Calculated properties

With PBE, we obtain for monoclinic BeB2O4 (space group P2_1, monoclinic) an average volume per atom of 7 Å³ per atom. Calculations on Nb2S2F (space group C2/m) (no spin) with PBE yield a formation energy of -1.4 eV per atom. With HSE06, we obtain for trigonal RbLuF4 (space group P-3m1, trigonal) a calculated band-gap energy of 8.8 eV. With r2SCAN, we obtain for hexagonal SmRhSn (space group P-62m, hexagonal) a formation energy of -0.9 eV per atom. With r2SCAN+rVV10, we obtain for rhombohedral Pb3Rh2Te3 (space group R-3, rhombohedral) a calculated band-gap energy of 0.0 eV. Calculations on monoclinic K2CaVCl6 (space group P2_1/c, monoclinic) with PBE yield a largest local moment of 2.44 μB, a μ_0M_s of 0.00 T and a magnetic energy difference ΔE = E_other − EFM (lowest-energy other order) of -1 meV per magnetic atom. With r2SCAN+rVV10, we obtain for rhombohedral Zr2BBr2 (space group R-3m, rhombohedral) a formation energy of -1.4 eV per atom. With PBE, we obtain for TaMn (space group Pm-3m) a formation energy of -0.2 eV per atom. Calculations on orthorhombic MoO(OH) (space group Cmc2_1, orthorhombic) with r2SCAN+U yield an average volume per atom of 11 Å³ per atom. With r2SCAN, we obtain for hexagonal TiNiP (space group P6_3/mmc, hexagonal) (nonmagnetic calculation) a density of 5.81 g cm⁻³, a cohesive energy of the solid of 5.23 eV per atom and a N(EF) of 0.74 per eV per atom. With r2SCAN+U, we obtain for KTi2F6 (space group P4/nmm) a magnetic moment of 0.3 μB/atom. With r2SCAN, we obtain for cubic CoP3 (cobalt triphosphide) (space group Im-3, cubic) a density of 4.44 g cm⁻³, a signed distance to the hull of all other phases (positive above) of -122 meV/atom, a cohesive energy of the solid of 4.23 eV per atom and a N(EF) of 0.01 per eV per atom. Experimentally, it has a density of 4.41 g/cm³ (skutterudite, 298 K, X-ray density). With r2SCAN, we obtain for alpha-lithium aluminate a shear modulus G of 115.3 GPa and an E-modulus of 278 GPa. With r2SCAN, we obtain for tetragonal BaMn4O8 (space group I4/m, tetragonal) a calculated band-gap energy of 0.0 eV. Calculations on tetragonal Ce2Ir2In (space group P4/mbm, tetragonal) with r2SCAN yield a shear modulus G of 35.8 GPa and an E-modulus of 98 GPa. With r2SCAN+U, we obtain for MnSeO4 (space group I-4) an average volume per atom of 19 Å³ per atom. In experiments on MnSeO4 (Pnma), the volume is 13.39 Å³/atom (diffraction). Calculations on cubic RbCrBr3 (space group Pm-3m, cubic) with r2SCAN+rVV10 yield a density of 4.37 g cm⁻³, a cohesive energy of the solid of 3.22 eV per atom and a N(EF) of 0.166 per eV per atom. Calculations on Hg3BeTe2Cl4 (space group P63mc) with HSE06 yield a calculated band-gap energy of 4.2 eV. Calculations on triclinic RbInSn2Te6 (space group P1, triclinic) (element: Rb) with a learned potential, harmonic, on a structure that the potential relaxed and DFT didn't yield a wavenumber of the lowest-lying q = 0 optical phonon computed with an ML potential (negative for an unstable mode) of 35 cm^-1, a highest Γ-point phonon frequency without LO-TO splitting (machine-learning potential) of 202 cm^-1, a lowest phonon frequency at cell-doubling wavevectors from a machine-learning potential (negative if imaginary) of 19 cm^-1, a frequency of the most unstable phonon mode with a machine-learned interatomic potential (negative, or 0 if all modes are stable) of 0 cm^-1, a highest phonon wavenumber calculated with a machine-learning force field of 208 cm^-1 and a ⟨ωph⟩ (ML potential) of 100 cm^-1. Calculations on monoclinic FeMoCl6 (space group Cc, monoclinic) with r2SCAN+U+rVV10 yield a formation energy of -1.2 eV per atom. Calculations on monoclinic Ca2CrSiN4 (space group C2, monoclinic) with r2SCAN+rVV10 yield an average volume per atom of 12 Å³ per atom. Calculations on Y2RhIn8 (space group P4/mmm) with r2SCAN yield an average volume per atom of 23 Å³ per atom. With r2SCAN, we obtain for tetragonal SrFe2P2 (space group I4/mmm, tetragonal) a magnetic moment of 0.0 μB/atom. With r2SCAN, we obtain for orthorhombic Sc3Co2CuC3 (space group Cccm, orthorhombic) a magnetic moment of 0.0 μB/atom.